First-principles data

We ran DFT (r2SCAN) on GdScGe (I4/mmm) and found that its net spin moment is 2.7 μ_B/atom. Measurements on it find a saturation moment per atom of 2.467 μB (magnetization at 70 kOe).
When HfNi4Rh (F-43m) is calculated with DFT (r2SCAN), the net spin moment is 0.3 μ_B/atom.
When Cr2Rh5Ir (Pbam) is calculated with DFT (r2SCAN), the net spin moment is 0.0 μ_B/atom.
We ran DFT (r2SCAN) on Sc2CrFe5B2 (P4212) and found that its net spin moment is 0.0 μ_B/atom.
We ran DFT (r2SCAN) on V12FePt3 (Pmmm) and found that its net spin moment is 0.0 μ_B/atom.
We ran r2SCAN+U on Ba2YCr3O7 (Pmmm) and found that its net spin moment is 0.0 μ_B/atom.
We ran r2SCAN+rVV10 on Cs2PuBr4 (I4/mmm) and found that its net spin moment is 0.9 μ_B/atom.
When CsTlCuCl4 (P21/m) is calculated with r2SCAN+U+rVV10, the net spin moment is 0.0 μ_B/atom.
We ran DFT (r2SCAN) on Na2MgCrH6 (P4/mmm) and found that its net spin moment is 0.0 μ_B/atom.
When CuZnO(AsO4) (Pnnm) is calculated with DFT (r2SCAN), the net spin moment is 0.0 μ_B/atom.
When LiMnIrO6 (C2) is calculated with DFT (r2SCAN), the net spin moment is 0.0 μ_B/atom.
We ran DFT (r2SCAN) on CdMnPoO6 (P-31c) and found that its net spin moment is 0.0 μ_B/atom.